First-principles data

r²SCAN+U run on MnPd2F6 (space group #4) finished: max. atomic moment = 4.20 μB, magnetic polarization J = 0.00 T, E(lowest non-FM order) − E(FM) = -69 meV per magnetic atom
r²SCAN+rVV10 run on Ag2NiBr6 (space group #148) finished: max. atomic moment = 1.55 μB, magnetic polarization J = 0.20 T, magnitude of the spin polarization at the Fermi level = 87 %, E(lowest non-FM order) − E(FM) = 11 meV per magnetic atom
PBE run on NpB3 (space group #166) finished: max. atomic moment = 2.93 μB, magnetic polarization J = 0.00 T, magnitude of the spin polarization at the Fermi level = 0.0 %, E(lowest non-FM order) − E(FM) = -9 meV per magnetic atom
r2SCAN run on ordered W0.5Mo0.5PO4 (space group #8) finished: max. atomic moment = 1.13 μB
r2SCAN run on TiReO4 (space group C2/m) finished: max. atomic moment = 0.78 μB, magnetic polarization J = 0.00 T, E(lowest non-FM order) − E(FM) = -117 meV per magnetic atom
r²SCAN+rVV10 run on RbFeVO4 (space group I-4) finished: max. atomic moment = 3.18 μB, magnetic polarization J = 0.00 T, E(lowest non-FM order) − E(FM) = -14.1 meV per magnetic atom
r2SCAN run on EuLuCuS3 (space group #63) (remark: the magnetic order is undecided) finished: max. atomic moment = 6.84 μB, magnetic polarization J = 0.66 T, E(lowest non-FM order) − E(FM) = 0.0 meV per magnetic atom
r2SCAN run on K2MgPuO6 (space group #225) finished: max. atomic moment = 1.03 μB, magnetic polarization J = 0.00 T, magnitude of the spin polarization at the Fermi level = 0.0 %, E(lowest non-FM order) − E(FM) = -91.9 meV per magnetic atom
r²SCAN+U run on NaCoVSiO6 (space group #5) (remark: the magnetic order is undecided) finished: max. atomic moment = 2.60 μB, magnetic polarization J = 0.30 T, E(lowest non-FM order) − E(FM) = 0.0 meV per magnetic atom
r2SCAN run on EuCd(CO3)2 (space group R-3) (remark: the magnetic order is undecided) finished: max. atomic moment = 6.75 μB, magnetic polarization J = 0.64 T, magnitude of the spin polarization at the Fermi level = 73 %, E(lowest non-FM order) − E(FM) = -1 meV per magnetic atom
r²SCAN+rVV10 run on Rb2NaGdF6 (space group #87) (remark: the magnetic order is undecided) finished: max. atomic moment = 6.83 μB, magnetic polarization J = 0.47 T, E(lowest non-FM order) − E(FM) = 0.0 meV per magnetic atom
r2SCAN run on uranium monosilicide (USi) (space group #62) finished: max. atomic moment = 1.00 μB, magnetic polarization J = 0.00 T, magnitude of the spin polarization at the Fermi level = 0.0 %, E(lowest non-FM order) − E(FM) = -29 meV per magnetic atom
r2SCAN run on CsRbMgFeF6 (space group I-4m2) finished: max. atomic moment = 3.43 μB, magnetic polarization J = 0.00 T, E(lowest non-FM order) − E(FM) = -1 meV per magnetic atom
r2SCAN run on Ni3ScO3N (space group #221) finished: max. atomic moment = 1.48 μB, magnetic polarization J = 0.00 T, E(lowest non-FM order) − E(FM) = -223.1 meV per magnetic atom
r²SCAN+rVV10 run on CuMnO2(OH)2 (space group #6) (remark: the magnetic order is undecided) finished: max. atomic moment = 2.42 μB, magnetic polarization J = 0.37 T, E(lowest non-FM order) − E(FM) = -62 meV per magnetic atom
r2SCAN run on HgCr2S4 (space group Fd-3m) finished: max. atomic moment = 2.80 μB, magnetic polarization J = 0.51 T, E(lowest non-FM order) − E(FM) = 12 meV per magnetic atom; vs experimental value: ordered moment = 2.71 μB (for Cr, 4.2 K), saturation moment per atom = 0.757 μB (spinel, 4 K)
r2SCAN run on Co3Ni2Be5 (space group #123) finished: max. atomic moment = 0.22 μB, magnetic polarization J = 0.03 T, magnitude of the spin polarization at the Fermi level = 19 %, E(lowest non-FM order) − E(FM) = 1 meV per magnetic atom
r²SCAN+U run on Mn6V2O11 (space group P-1) finished: max. atomic moment = 4.03 μB, magnetic polarization J = 0.00 T, E(lowest non-FM order) − E(FM) = -56 meV per magnetic atom
r2SCAN run on RePd7 (space group #225) finished: max. atomic moment = 1.28 μB, magnetic polarization J = 0.21 T, magnitude of the spin polarization at the Fermi level = 7 %, E(lowest non-FM order) − E(FM) = 92 meV per magnetic atom
r2SCAN run on Na2CoO3 (space group Ama2) finished: max. atomic moment = 2.80 μB, magnetic polarization J = 0.00 T, E(lowest non-FM order) − E(FM) = -283 meV per magnetic atom
r²SCAN+U run on MnNbF6 (space group #2) finished: max. atomic moment = 4.25 μB, magnetic polarization J = 0.00 T
r²SCAN+rVV10 run on LiMnAs (space group #129) finished: max. atomic moment = 4.01 μB, magnetic polarization J = 0.00 T, E(lowest non-FM order) − E(FM) = -435 meV per magnetic atom; vs experimental value: ordered moment = 3.72 μB (for Mn, at 1.6 K, by neutron diffraction, on a powder)
PBE run on Ti5FeTe2 (space group #140) finished: max. atomic moment = 0.43 μB, magnetic polarization J = 0.00 T, magnitude of the spin polarization at the Fermi level = 0.0 %, E(lowest non-FM order) − E(FM) = -3 meV per magnetic atom
r²SCAN+U run on LiV3O4 (space group #47) finished: max. atomic moment = 1.95 μB, magnetic polarization J = 0.00 T, magnitude of the spin polarization at the Fermi level = 0.0 %, E(lowest non-FM order) − E(FM) = -224 meV per magnetic atom
r2SCAN run on HfCoSn (space group #189) finished: max. atomic moment = 1.24 μB, magnetic polarization J = 0.00 T, magnitude of the spin polarization at the Fermi level = 0.0 %, E(lowest non-FM order) − E(FM) = -73 meV per magnetic atom
r²SCAN+U run on Ca2MnTiO6 (space group #14) finished: max. atomic moment = 2.55 μB, magnetic polarization J = 0.00 T, E(lowest non-FM order) − E(FM) = -10 meV per magnetic atom
r²SCAN+U run on manganese(II) molybdate (MnMoO4) (space group #216) finished: max. atomic moment = 4.01 μB, magnetic polarization J = 0.00 T, E(lowest non-FM order) − E(FM) = -9 meV per magnetic atom
r2SCAN run on inverse spinel Co2SnO4 (space group Imma) finished: max. atomic moment = 2.52 μB, magnetic polarization J = 0.00 T, E(lowest non-FM order) − E(FM) = -33 meV per magnetic atom; vs experimental value: Co2SnO4 (alloy, Fd-3m): ordered moment = 2.57 μB (for Co, 1.6 K, neutron powder diffraction)
r²SCANh run on MnFeF6 (space group #15) finished: max. atomic moment = 4.07 μB, magnetic polarization J = 0.00 T, E(lowest non-FM order) − E(FM) = -59 meV per magnetic atom
r²SCAN+U run on Cs2MgMnF6 (space group #166) (remark: the magnetic order is undecided) finished: max. atomic moment = 4.26 μB, magnetic polarization J = 0.00 T, E(lowest non-FM order) − E(FM) = 0.0 meV per magnetic atom
r2SCAN run on Sc2CdC (space group #194) finished: max. atomic moment = 0.10 μB, magnetic polarization J = 0.11 T, magnitude of the spin polarization at the Fermi level = 14 %, E(lowest non-FM order) − E(FM) = 12 meV per magnetic atom
r2SCAN run on LiCuFe2Se4 (space group #111) finished: max. atomic moment = 3.42 μB, magnetic polarization J = 0.00 T, E(lowest non-FM order) − E(FM) = -421.9 meV per magnetic atom